According to GFN1-xTB (tight binding), ordered Sn0.25Si0.25Ge0.5 (space group Fmm2) (biaxially strained by +3% in the (010) plane) has a V/N of 27 A^3/atom. At the r2SCAN level, CaRb2Cl2I2 (space group I4/mmm) (biaxially strained by -1% in the (001) plane) shows a V/N of 38 A^3/atom. According to EAM (force field), AlPd2Fe2 (space group R-3m) has a V/N of 14 A^3/atom. According to SevenNet-0 (machine-learned potential), Bi2Cu2LaBa (space group P-3m1) has a V/N of 29 A^3/atom. According to r2SCAN, ordered Mg0.75Hg0.25S (space group P-43m) (P = 2 GPa) has a V/N of 23 A^3/atom. At the r2SCAN level, Mg2TeH2 (space group I4/mmm) shows a V/N of 15 A^3/atom. According to PBEsol, VRb2F4 (space group I4/mmm) has a V/N of 17 A^3/atom. In experiments on SeO2 (P42/mbc), the volume is 14.65 Å³/atom (173 K, diffraction). At the rVV10 level, SeO2 (space group C2/c) shows a V/N of 16 A^3/atom. According to PBEsol, Cr3Ta4 (space group P6/mmm) (uniaxial strain ε = +1.2% along [0001]) has a V/N of 15 A^3/atom. At the LDA level, CdAuNiSr (space group R3m) (biaxially strained by +1.5% in the (11-20) plane) shows a V/N of 22 A^3/atom. Measurements on YMg2 (P63/mmc) find a volume of 25.65 Å³/atom (diffraction). According to HSE06, YMg2 (space group I4/mmm) has a V/N of 26 A^3/atom. According to MACE-MPA-0 (machine-learned potential), antiperovskite Sr3SnO (space group Pm-3m) has a V/N of 27 A^3/atom. According to PBEsol, FePd2Cu (space group P4/mmm) (+0.75% uniaxial strain along [001]) has a V/N of 13 A^3/atom. Experiment gives CrSi2 (P6422) a volume of 12.02 Å³/atom (diffraction). According to HSE06, CrSi2 (space group I4/mmm) has a V/N of 11 A^3/atom. When Zn2GeO4 (R-3) is measured, the volume is 13.41 Å³/atom (diffraction). According to MN15, cubic spinel Zn2GeO4 has a V/N of 10 A^3/atom. At the HSE06 level, Zn2STe (space group P3m1) (+3% uniaxial strain along [11-20]) shows a V/N of 25 A^3/atom. According to PBEsol, CSi9 (space group Imm2) has a V/N of 18 A^3/atom. According to PET-OMAD-S (machine-learned potential), B3P2Sb (space group Imm2) has a V/N of 13 A^3/atom. At the r2SCAN level, Mo3HfC4 (space group Cmmm) shows a V/N of 11 A^3/atom. According to PET-OMAD-S+D3(BJ) (machine-learned potential), YNaSSe (space group R3m) has a V/N of 22 A^3/atom. At the r2SCAN+SOC level, NbTaSi3C5 (space group P3m1) shows a V/N of 12 A^3/atom. At the r2SCAN+D3(BJ) level, ordered ScIn0.5Ga0.5O3 (space group P-3m1) (P = 1.5 GPa) shows a V/N of 12 A^3/atom. At the HISS level, PdYP (space group P63/mmc) (biaxially strained by +1% in the (0001) plane) shows a V/N of 19 A^3/atom. According to r2SCAN, Ti3TaC4 (space group Pm-3m) has a V/N of 10 A^3/atom. Experimentally, unstrained ZnGeAs2 (I-42d) has a volume of 22.40 Å³/atom (diffraction). According to PBEsol, chalcopyrite ZnGeAs2 (biaxially strained by +1.2% in the (001) plane) has a V/N of 23 A^3/atom. At the LAK level, Mg2LaCu (space group F-43m) shows a V/N of 24 A^3/atom. According to HSE06, La4Ga2Si5Ge (space group C2) has a V/N of 22 A^3/atom. At the LDA level, Th2NSbO (space group P3m1) shows a V/N of 21 A^3/atom. At the HSE06 level, TiZrN2O (space group C2/m) shows a V/N of 12 A^3/atom. Experimentally, InGdO3 (P63cm) has a volume of 14.27 Å³/atom (273 K, diffraction). According to HSE06, InGdO3 (space group R-3c) has a V/N of 13 A^3/atom. At the HSE06 level, PdKCsGe2 (space group P-6m2) (biaxially strained by +2% in the (10-10) plane) shows a V/N of 45 A^3/atom. At the vdW-DF3-opt2 level, La2AlSi (space group Pmc21) shows a V/N of 27 A^3/atom.